Calculated properties

YScO3 [Pnma]
functional: evGW0 from r2SCAN
least direct gap by evGW0: 7.56 eV

CdKAs [No. 129]
functional: evGW0 from r2SCAN
least direct gap by evGW0: 1.00 eV

Sr2MgB2O6 [No. 12]
functional: evGW0 from r2SCAN
least direct gap by evGW0: 8.30 eV
measured: optical gap = 7.21 eV (single crystal, UV cut-off edge in transmission)

chalcopyrite CdSiAs2
functional: evGW0 from r2SCAN
least direct gap by evGW0: 1.55 eV
measured: band gap = 1.55 eV (chalcopyrite)

MgAl2GeN4 [Pmn21]
functional: evGW0 from r2SCAN
least direct gap by evGW0: 5.67 eV

ordered Ga0.25Al0.75As [No. 215]
functional: evGW0 from r2SCAN
least direct gap by evGW0: 2.42 eV
measured: Ga0.25Al0.75As (alloy, F-43m): smallest direct gap = 2.42 eV (300 K, Schottky barrier photoresponse)

ZrPb2S4 [No. 55]
functional: evGW0 from r2SCAN
least direct gap by evGW0: 2.19 eV

C40 WSi2
functional: evGW0 from r2SCAN
least direct gap by evGW0: 0.88 eV

Mg2Ge3O8 [No. 12]
functional: evGW0 from r2SCAN
least direct gap by evGW0: 6.86 eV

Ruddlesden-Popper Sr2TiO4 [I4/mmm]
functional: evGW0 from r2SCAN
least direct gap by evGW0: 4.76 eV

ZnMg2As2 [No. 156]
functional: evGW0 from r2SCAN
least direct gap by evGW0: 1.69 eV

BeZn3S4 [No. 121]
functional: evGW0 from r2SCAN
least direct gap by evGW0: 4.61 eV